First-principles data

Task: estimate the HSE06 result for LaAsO4 [I41/a].
Answer: density 5.785 g/cm³, mean distance to the nearest neighbour 1.832 Å, lattice constant a 5.187 Å, lattice constant c 11.86 Å and mean distance from the As site to its 4 nearest neighbours 1.698 Å
Experiment gives it a = 5.169 Å (X-ray diffraction).

Q: What does r2SCAN give for Sc8AsP5Se2 [Immm]?
A: The density is 4.007 g/cm³, the mean distance to the nearest neighbour is 2.655 Å, the lattice constant a is 7.590 Å, the lattice constant b is 7.603 Å, the lattice constant c is 10.73 Å and the mean distance from the Se site to its 6 nearest neighbours is 2.735 Å.